Task: estimate the DFT (PBEsol) result for ZrTa2 in I4/mmm (-3% uniaxial deformation along [001]).
Answer: lowest optical phonon at the zone centre (negative if imaginary) 144.2 cm⁻¹

As measured, BN (hexagonal (h-BN), P63/mmc) has a smallest direct gap of 6.4 eV (film, 300 K, photocurrent spectroscopy).
Task: estimate the GW (G0W0@PBE) result for h-BN in P63/mmc (at 3 GPa).
Answer: calculated smallest direct gap 4.851 eV

Q: What does PW91 give for BaAs2 in P6/mmm (lattice fixed to that of BaSi2)?
A: The density of states within about 0.2 eV of the Fermi level is 0.340 states/eV per atom.

Task: estimate the DFT (PBE) result for CoNi3Si4 in R3 ((0001) biaxial strain, ε = +2%).
Answer: density of states within about 0.2 eV of the Fermi level 0.323 states/eV per atom, energy relative to the unstrained cell 8.228 meV/atom and mean in-plane stress, positive in tension 5.640 GPa